Computed values

Within PET-OMat-S (machine-learned potential), Hf2V2GeSi [P4mm] is found to have a compression modulus of 158 GPa.
Sr2Fe2OS2F2 [I4/mmm] (under uniaxial strain of +2% in the [100] direction, other dimensions fixed) was studied in revTPSS, where its magnetic moment equals 0.89 Bohr magnetons per atom.
Within HSE06@PBE, Mg3CdZn2O6 [P3m1] is found to have a calculated direct band gap of 3.261 eV.
LiPtCd2 [Fm-3m] (in the LiPtIn2 lattice) was studied in PBE, where its electronic density of states near the Fermi level (within about 0.2 eV) equals 0.341 states/eV per atom and its mean magnitude of the group velocity on the Fermi surface equals 9.905 10⁵ m/s.
PbGe3 [P3m1] was studied in PET-MAD-S 1.6 (machine-learned potential), where its E_form equals 0.18 eV per atom.
WNBr [Cmmm] was studied in PBE, where its ρ_calc equals 9.204 g cm⁻³, its mean nearest-neighbour distance equals 2.211 angstrom, its cell parameter a equals 6.691 angstrom, its unit-cell edge length b equals 9.681 angstrom, its c equals 3.095 angstrom and its avg. 1NN shell distance (W site) equals 2.034 angstrom.
In2Al2PSb3 [R3m] was studied in PET-OMAD-S (machine-learned potential), where its compression modulus equals 50 GPa.
Mg4As2O9 [P-3c1] (P-3c1 atomic arrangement with 67% mixed pairs) was studied in PBE, where its E − E(P-3c1 order, 50% unlike pairs) equals 66.51 meV per atom.
AsBiSe2Te [R3m] was studied in optB88-vdW, where its directional harmonic mean hole mass ⟨1/mh*⟩⁻¹ equals 0.297 m0.
As measured, YFe2 (Fd-3m) has a = 7.35 Å (MgCu2 type, X-ray diffraction). YFe2 [Fd-3m] was studied in PBEsol, where its ρ_calc equals 7.325 g cm⁻³, its mean nearest-neighbour distance equals 2.669 angstrom, its cell parameter a equals 7.139 angstrom and its mean Y-site bond distance (CN = 16) equals 2.992 angstrom.
Within PBE, Cu7Zn [P2/m] (under biaxial strain of +0.8% in the (001) plane) is found to have a first-shell Cu bond distance (max.) of 2.623 angstrom and a relative change in the (001) interplanar spacing of -0.560 %.
Within PBE, Cs2NiAuF6 [Fm-3m] is found to have a volume of 17.0 A^3/atom.
Sn3Si5 [P-43m] (+1.2% axial strain in the [111] direction) was studied in PBEsol, where its volume equals 25.2 A^3/atom.
Within PBE+D3(BJ), MoSSe [P63mc] (under biaxial strain of +1.5% in the (0001) plane) is found to have a relative change in the (0001) interplanar spacing of -0.544 %.
K2S2O4ClF [Pm] was studied in PBEsol, where its distance from chlorine to the closest atom in its first coordination shell equals 2.564 angstrom and its first-shell Cl bond distance (max.) equals 2.593 angstrom.
Experiment gives FeNi (P4/mmm) a volume of 11.49 Å³/atom (diffraction). FeNi [R-3m] was studied in EAM (force field), where its volume equals 11.2 A^3/atom.
Within PBE, PdRh2O4 [Fd-3m] (remark: doubtful) is found to have an electronic density of states near the Fermi level (within about 0.4 eV) of 0.854 states/eV per atom.
Within HSE06@PBE, SiCN2H5BrCl2 [Pmm2] (at p = 0.5 GPa) is found to have a calculated VBM–CBM gap of 1.79 eV.
Na2CoCrO4 [P-3m1] was studied in SevenNet-0 (machine-learned potential) (remark: without LO-TO splitting), where its highest-frequency Γ mode without LO–TO splitting equals 506 cm-1.
Within CHGNet 0.3.0 (machine-learned potential), W2MoSi6 [C222] (+1% axial strain in the [001] direction) is found to have a volume of 13.6 A^3/atom.
LaYPt4Ga4 [P4mm] (-1% biaxial strain in the (001) plane) was studied in PBEsol, where its relative change in the (001) interplanar spacing equals 1.268 %.
Within r2SCAN, FeIr2Ni [P4/mmm] (remark: not the ground state) is found to have a magnetic moment of 1.05 Bohr magnetons per atom.
AgCu5AlSn [R3m] was studied in r2SCAN, where its calculated VBM–CBM gap equals 0.00 eV.
Within MACE-MPA-0 (machine-learned potential), Ba2PbSn3O9 [P4/mmm] (+1% uniaxial strain along [100]) is found to have an energy relative to the unstrained structure of 0.882 meV per atom and an applied uniaxial stress (σ > 0 for tension) of 1.939 GPa.
ScAlN2 [P4/mmm] (+1.5% shear strain between [100] and [001]) was studied in SCAN, where its directional harmonic mean hole mass ⟨1/mh*⟩⁻¹ equals 0.345 m0, its energy relative to the unstrained structure equals 1.577 meV per atom and its tangential stress equals 3.372 GPa.
As measured, Ga (Cmcm) has a volume of 18.63 Å³/atom (220 K, diffraction). Ga [Im-3m] was studied in PBE (remark: doubtful), where its volume equals 19.2 A^3/atom.
KBiHf2O6 [Pmm2] (+1.5% axial strain in the [010] direction) was studied in PW91, where its calculated VBM–CBM gap equals 3.32 eV.
Within MS2, Ge3SSeTe [P3m1] is found to have an E_form of -0.14 eV per atom.
Sc2Ga2AlN5 [C2/m] (in the Sc2In2AlN5 lattice) was studied in PBEsol, where its effective mass of electrons equals 0.51 m0.
Ca3P2 [P-3m1] was studied in GLLB-SC, where its effective mass of electrons equals 0.60 m0.
Within PET-OMat-S (machine-learned potential), CdSnPSb [R3m] is found to have an E_form of -0.04 eV per atom.
In the lab, Mg (P63/mmc) shows a volume of 23.24 Å³/atom (diffraction). Within PBE, bcc Mg is found to have a volume of 22.9 A^3/atom.